We ran r²SCAN+U on Hf₂InFeO₆ (P2₁/c, No. 14) and found that its mean atomic volume is 12.8 Å^3/atom.
When WRu₂O₇ (P2₁, No. 4) is calculated with r²SCAN+rVV10, the computed smallest valence-to-conduction band separation at the same k-point is 0.21 eV.
We ran DFT-r2SCAN on Sn₅C (Pm, No. 6) and found that its mean atomic volume is 32.4 Å^3/atom.
We ran the learned potential PET-MAD, at its own relaxed structure and not DFT's on Y2TeO6 (P212121) and found that its V_0 (MLIP-relaxed structure) is 13.24 Å^3/atom, its formation energy from a machine learning potential at its own optimized geometries is -2.776 eV per atom and its MLIP energy above competing phases (MLIP-relaxed structures) is -121 meV atom⁻¹. When it is measured, the volume is 13.08 Å³/atom (293 K, diffraction).
When a (110) slab of AlMn₂ThGe (I4mm, No. 107) is calculated with DFT-r2SCAN, the surface energy is 1.59 J/m^2.
When Pb₂Ra₅Te₄ (I4/mmm, No. 139) is calculated with optB86b-vdW, the ρ_calc is 6.99 g/cm^3, the formation energy with respect to competing phases is 34 meV atom⁻¹ and the DOS at the Fermi level is 0.24 per eV per atom.
When InPt₂Ge (Pmn2₁, No. 31) is calculated with DFT-r2SCAN, the incompressibility is 146 GPa.
We ran PBEsol+DMFT at 600 K with a fixed double counting on TiNb2Fe2Ru2Ga (P-4m2) (double counting: fixed, bands: pbesol, kelvin: 600) and found that its magnetic-ion share of the DMFT DOS at the gap edge where that share is smaller (0 if gapless or if a wide band sets the gap) is 0.00 %.